DFT results

Crystal  Space group  Case  Theory  Remark  Result  observed
La5Pd2Ga  #69  neutral Ga self-interstitial (Ga_i), relative to the pure elements, supercell of 32 atoms  r2SCAN+SOC  -  defect formation enthalpy ΔH_f -0.32 eV  -
monoclinic Ga2S3  Cc  Mn substituting for Ga (site 1 of 2), 1 in 24  GW (G0W0@r2SCAN)  -  calculated widest DOS gap near the Fermi level E_F 2.217 eV  undoped Ga2S3 (monoclinic, Cc): band gap 3.05 eV (single crystal, 300 K, thermoreflectance)
SrIn2O4  #227  -  HSE  -  calculated widest DOS gap near the Fermi level E_F 3.322 eV; calculated highest occupied to lowest unoccupied eigenvalue gap 3.322 eV  SrIn2O4 (tunnel structure, Pnma): band gap 3.6 eV
WO3  #9  -  r²SCAN  -  ΔH_f -2.32 eV atom⁻¹  WO3 (P21/c): formation enthalpy -842.9 kJ/mol
WMo2O6 (001) surface  #136  16.2 Å thick layer  r²SCAN  -  surface energy per unit area 1.19 J m⁻²  -
MgTa2N4  #63  -  AM05  -  calculated widest DOS gap near the Fermi level E_F 0.470 eV; calculated highest occupied to lowest unoccupied eigenvalue gap 0.470 eV  -
WMo3S3Se5  #6  -  HSE06+D3(BJ)  -  calculated widest DOS gap near the Fermi level E_F 1.267 eV; calculated highest occupied to lowest unoccupied eigenvalue gap 1.267 eV  -
RbAg2Cl3  -  film, in (010) orientation,, film thickness ~8 Å, plane indexed on the ordered lattice, Na replacing the outermost Ag atoms  HISS  -  calculated bandgap energy 5.15 eV  -
Zn4SSeTe2  R3m  Al substituting for Zn (next to 3 S and 1 Te), 1 in 16  PET-OMat-S (machine-learned potential)  -  energy of substitution 0.44 eV  -
Pd4Ag2Hg  #71  -  OFR2  -  atomic volume 15.9 A^3/atom  -
Co  P6/mmm  (0001) surface, 8.0 Å film  PET-OMat-S (machine-learned potential)  -  surface energy per unit area 2.26 J m⁻²  Co (Fm-3m): mean surface energy 1.95 J/m² (solid at melting point)
BaMg3  #225  -  r2SCAN+SOC  doubtful: it includes the strain energy of another functional's geometry  ΔH_f -0.01 eV atom⁻¹  -
CsClF (110) surface  #139  12.0 Å thick layer  HISS  doubtful: it includes the strain energy of another functional's geometry  surface energy per unit area 0.10 J m⁻²  -
Sc3Zn2Ga  P-3m1  (11-20) surface, 7.0 Å film  HSE12s  -  work function Φ 4.01 eV  -
Hf4MoPd  P4/mmm  (110) surface, 7.0 Å film  optB88-vdW  doubtful: it includes the strain energy of another functional's geometry  surface energy per unit area 1.95 J m⁻²  -
Pt2Bi3Te  P-3  Br substituting for Te, 1 in 6  r2SCAN+SOC  -  electronic DOS in a window of about ±0.4 eV centered on the Fermi energy 0.432 states/eV per atom  -
TaSnSSe3  -  sheet  r²SCAN  -  lattice parameter along the a axis 3.657 Å; cell length b 6.733 Å; geometric thickness (center to center of the outermost atoms) 3.103 Å  -
Ba6ZrO8  I4/mmm  -  LDA  -  calculated widest DOS gap near the Fermi level E_F 2.600 eV; calculated highest occupied to lowest unoccupied eigenvalue gap 2.600 eV  -
Y4ZnN3  P63/mmc  neutral Y-on-Zn antisite, 48-atom cell, from the pure elements  HSE  doubtful: it includes the strain energy of another functional's geometry  defect formation enthalpy ΔH_f 1.32 eV  -
NbPtB  Cmcm  neutral Nb vacancy, 30-atom cell  HSE  -  electronic DOS in a window of about ±0.4 eV centered on the Fermi energy 0.345 states/eV per atom  -
SnPt2S4Se2  #156  -  optB86b-vdW  -  calculated widest DOS gap near the Fermi level E_F 0.493 eV; calculated highest occupied to lowest unoccupied eigenvalue gap 0.493 eV  -
Co2Al3Si  #227  Fe atom occupying a Co lattice site (Fe_Co), on 1 of 8 sublattice sites  r²SCAN  -  energy of substitution 0.50 eV  -
ScAuAgGa  -  film, in (110) orientation,, thickness t ≈ 9 Å  GGA-PBEsol  -  lattice parameter along the a axis 4.595 Å; cell length b 6.498 Å; mean nearest-neighbor separation 2.694 Å; geometric thickness (center to center of the outermost atoms) 8.089 Å  -
Mn2CoAl  #216  Pt atom occupying an Al lattice site (Pt_Al), on 1 of 8 sublattice sites  GGA-PBEsol  doubtful: the moment doesn't fit the electron count, so bands are partly filled on this k-mesh  total spin moment m_s of the cell 13.61 μB; maximum local spin moment 2.487 μB  -